{"formula": "CoO", "sg": "P4/nmm", "xc": "r2SCAN+U+rVV10", "V/N [Å3/atom]": 11.1, "experiment": "CoO (Fm-3m): volume 9.68 Å³/atom (diffraction)"}
{"formula": "Rb2HfO3", "sg": "C2/m", "xc": "DFT-r2SCAN", "V/N [Å3/atom]": 16.8}
{"formula": "CsCl", "sg": "Cmmm", "xc": "DFT-PBE", "V/N [Å3/atom]": 76.8, "experiment": "CsCl (Pm-3m): volume 34.84 Å³/atom (diffraction)"}
{"formula": "MnFeF5", "sg": "Ima2", "xc": "r2SCAN+U", "V/N [Å3/atom]": 11.9}
{"formula": "NiTe6O13", "sg": "R-3", "xc": "r2SCAN+U", "V/N [Å3/atom]": 14.2, "experiment": "volume 14.03 Å³/atom (298 K, diffraction)"}
{"formula": "Ag2Ba2Se3", "sg": "R-3m", "xc": "DFT-PBE", "V/N [Å3/atom]": 29.8}
{"formula": "Zn3VSiN5", "sg": "P21", "xc": "DFT-r2SCAN", "V/N [Å3/atom]": 11.0}
{"formula": "Ce2Co5P3", "sg": "P4mm", "xc": "DFT-r2SCAN", "V/N [Å3/atom]": 14.4}
{"formula": "CsBa2Th2NbO9", "sg": "P-3m1", "xc": "DFT-HSE06", "V/N [Å3/atom]": 17.1}
{"formula": "α-cristobalite SiO2", "sg": "P41212", "xc": "r2SCAN0", "V/N [Å3/atom]": 14.4, "experiment": "volume 14.40 Å³/atom (338 K, diffraction)"}
{"formula": "Ti3AuH3", "sg": "Pm-3n", "xc": "DFT-r2SCAN", "V/N [Å3/atom]": 10.4}
{"formula": "U2RhC2", "sg": "I4/mmm", "xc": "DFT-PBE", "V/N [Å3/atom]": 15.0}
{"formula": "K4SeBr2", "sg": "R-3m", "xc": "r2SCAN+rVV10", "V/N [Å3/atom]": 36.1}
{"formula": "HgMoO4", "sg": "C2/c", "xc": "DFT-PBE", "V/N [Å3/atom]": 14.8, "experiment": "volume 13.58 Å³/atom (diffraction)"}
{"formula": "Ta4Nb2Si2B", "sg": "Amm2", "xc": "DFT-PBE", "V/N [Å3/atom]": 15.6}
{"formula": "CuGaCl4", "sg": "P-42c", "xc": "DFT-r2SCAN", "V/N [Å3/atom]": 24.9, "experiment": "volume 24.90 Å³/atom (288 K, diffraction)"}